| crystal | symmetry | case | theory | volume [Å³/atom] | experiment |
|---|---|---|---|---|---|
| Mg2SSe | #115 | uniaxial [001] strain of +1.2% | PET-MAD-S 1.6 (machine-learned potential) | 24.5 | - |
| Y2BiO2 | I4/mmm | - | r²SCAN | 20.2 | - |
| BiPb4 | #164 | - | r2SCAN+SOC | 31.6 | - |
| full-Heusler AlCo2Mn | - | - | MACE-MPA-0 (machine-learned potential) | 11.7 | - |
| Ti2TaHfN4 | #139 | - | GGA-PBEsol | 10.2 | - |
| Ni4Co4RuCu | #10 | - | MACE-MPA-0 (machine-learned potential) | 11.4 | - |
| TlNa2KBrCl3 | #6 | biaxially strained by -3% in the (001) plane | GGA-PBEsol | 26.5 | - |
| zinc-blende ZnS | F-43m | -0.8% biaxial strain in the (110) plane | HSE | 19.7 | unstrained ZnS (F-43m): volume = 19.09 Å³/atom (diffraction) |
| Al2InP3 | #44 | biaxially strained by +2.4% in the (001) plane | GFN1-xTB (tight binding) | 23.4 | - |
| GaPtLi | #194 | - | GGA-PBEsol | 14.3 | - |
| AgCu3Ba2O4 | #12 | - | PET-OMat-S (machine-learned potential) | 17.6 | - |
| inverse Heusler NiFe2Si | - | - | r2SCAN-L | 11.2 | - |